[BEEF-vdW] Ni₇PdPtFe₃ in Pmm2: N(E) within ~0.4 eV of EF = 0.918 states/eV per atom, spin polarisation near the Fermi level = -63.21 %, maximum atom-resolved spin moment = 3.017 Bohr magnetons
[r²SCAN+rVV10] Al₄YMg(100) slab in Immm, 4.5 Å thick: work function = 4.21 eV
[DFT-HSE06] NiBa₄O₆ in R3̄c, neutral vacant oxygen site, pure-element reservoirs, 44-atom supercell: E_form = 0.42 eV
[TM] VNb₃ in Fm3̄m, neutral vacant niobium site (next to 8 Nb), supercell of 32 atoms: N(E) within ~0.4 eV of EF = 1.335 states/eV per atom
[DFT-r2SCAN] Mn₂InBiO₆ in R3, iron-on-manganese substitution (site 1 of 2), site fraction 1/8: lattice parameter along the a axis = 5.411 angstrom, unit-cell parameter c = 13.93 angstrom, average nearest-neighbor distance at the 6-coordinate dopant site = 2.028 angstrom, volumetric strain based on volume per atom = 0.207 %
[MN15-L] rutile SnO₂: theoretical VBM–CBM gap = 2.37 eV; vs expt.: band gap 3.6 eV (n-type)
[PET-OMAD-S (machine-learned potential)] HfZrCSb in P63mc, neutral Sb-on-Hf antisite, 32-atom cell, from the pure elements: E_form = 4.71 eV
[DFT-PBEsol] TiNbWCo9 in Amm2, Al substituting for Co (next to 8 Co, 2 Nb and 2 W), 1 in 18 (remark: doubtful: it relaxed to a cell whose proportions differ from the given one's by over 8%): energy of substitution = -0.33 eV
[HSEsol] Al₄RuNbTi₂ in Pmmm: N(E) within ~0.4 eV of EF = 0.490 states/eV per atom
[DFT-r2SCAN] CuBC4N4 in P-43m, Ni substituting for Cu, 1 in 4: lattice parameter along the a axis = 5.380 angstrom, average nearest-neighbor distance at the 4-coordinate dopant site = 1.899 angstrom, volumetric strain based on volume per atom = -0.406 %
[DFT-PBEsol] Ga₃In₃P₄Sb₂ in P1, neutral vacant gallium site (next to 1 In, 1 P and 2 Sb), pure-element reservoirs, 36-atom supercell: E_form = 1.62 eV
[r²SCAN+D3(BJ)] GaZn₂La₃(100) slab in Cmmm, 10.5 Å thick: N(E) within ~0.2 eV of EF = 0.789 states/eV per atom
[DFT-r2SCAN] Ca3CuIn3Si2 in P-62m, (10-10) surface, 6.2 Å film: mean nearest-neighbour (NN) spacing = 2.853 angstrom, z_max − z_min of the slab's atomic positions = 5.312 angstrom, minimum atomic pair distance r_min = 2.741 angstrom
[DFT-r2SCAN] Pt₃FeY₂Si₄ in C222, indium-on-silicon substitution (site 1 of 3), site fraction 1/12 (remark: doubtful: the average over energy may be far from the value at the Fermi level itself, and can even change the other way): N(E) within ~0.4 eV of EF = 0.387 states/eV per atom
[rev-vdW-DF2] LuLi₃Br₆ in C2, neutral vacant lutetium site, supercell of 50 atoms: M_tot per cell = 1 Bohr magnetons, maximum atom-resolved spin moment = 0.181 Bohr magnetons
[r²SCAN+SOC] SnInPt₂Ba(010) slab in P2₁/m, 7.0 Å thick: N(E) within ~0.2 eV of EF = 0.515 states/eV per atom
[PBEsol+DMFT] Mn₅B₃ in Fmmm, phosphorus-on-boron substitution (10-fold site), site fraction 1/12: maximum long-time d-shell magnetic moment in the paramagnetic phase = 0.989 Bohr magnetons, largest equal-time local magnetic moment of any d shell = 2.160 Bohr magnetons
[r²SCAN+rVV10] Ti12Sn3Pb in Imm2: N(E) within ~0.4 eV of EF = 1.034 states/eV per atom, formation energy referenced to the Cmcm phases of Ti₃Sn and Ti₃Pb = 0.377 meV/atom
[AM05] PtCuZn3 in C2/c, (001) surface, 8.7 Å film (remark: doubtful: it includes the strain energy of another functional's geometry): surface formation energy = 1.55 J/m^2
[DFT-PBEsol] FeCoPt2 in Cm, (010) surface, 8.0 Å film: surface formation energy = 2.44 J/m^2
[BEEF-vdW] Ca2Pd6Ge3 in P31m, neutral Ge-on-Pd antisite (10-fold site), 33-atom cell, from the pure elements (remark: doubtful: it includes the strain energy of another functional's geometry): E_form = 0.41 eV
[SevenNet-0 (machine-learned potential)] ordered In₀.₇₅Ga₀.₂₅P₀.₇₅Sb₀.₂₅ in Amm2: bulk modulus B0 = 51 GPa
[DFT-HSE06] TiNb7Al4C4 in P3m1: stiffness matrix element C33 = 312.4 GPa, stiffness matrix element C44 = 146.3 GPa, Hill-averaged Poisson ratio = 0.218
[DFT-PBEsol] IrLaH₆ in R3̄m, hafnium-on-lanthanum substitution, site fraction 1/4 (remark: doubtful): M_tot per cell = 0.499 Bohr magnetons, maximum atom-resolved spin moment = 0.218 Bohr magnetons
[WC] NiCu6Al in P4/mmm, Au substituting for Cu (next to 2 Al, 8 Cu and 2 Ni), 1 in 24: N(E) within ~0.4 eV of EF = 0.381 states/eV per atom
[HISS] CdZnSnSe4 in I-4: theoretical largest energy gap near the Fermi level = 2.216 eV, theoretical energy separation between the highest filled and lowest empty states = 2.216 eV
[GW (G0W0 from r²SCAN)] α-cristobalite GeO2 in P41212: theoretical VBM–CBM gap = 6.67 eV; vs expt.: GeO2 (rutile, P42/mnm): band gap 4.68 eV (10 K, optical absorption)
[r²SCAN+rVV10] NiNaAsO₄ in R3̄, hydrogen-on-oxygen substitution (3-fold site), site fraction 1/24: M_tot per cell = 11 Bohr magnetons, maximum atom-resolved spin moment = 1.687 Bohr magnetons
[SCAN0] ordered SnCd₀.₅Hg₀.₅Se₂ in Pm: theoretical VBM–CBM gap = 1.60 eV
[DD-r²SCANH] 1T-PtS2 in P-3m1: theoretical largest energy gap near the Fermi level = 1.173 eV, theoretical energy separation between the highest filled and lowest empty states = 1.173 eV; vs expt.: band gap 0.7 eV (powder, quoted from Hulliger)
[HISS] alpha-TeO₂ in P4₁2₁2: theoretical largest energy gap near the Fermi level = 4.871 eV, theoretical energy separation between the highest filled and lowest empty states = 4.871 eV; vs expt.: optical gap 3.75 eV (α)
[DD-r²SCANH] SnPb₃SSe₃ in P1, neutral sulfur-on-lead antisite (site 2 of 3), supercell of 32 atoms (remark: doubtful: the cells may differ in a second way, such as a distortion that only some of them made, so their differences needn't come from the stated change): theoretical largest energy gap near the Fermi level = 0.718 eV, theoretical energy separation between the highest filled and lowest empty states = 0.718 eV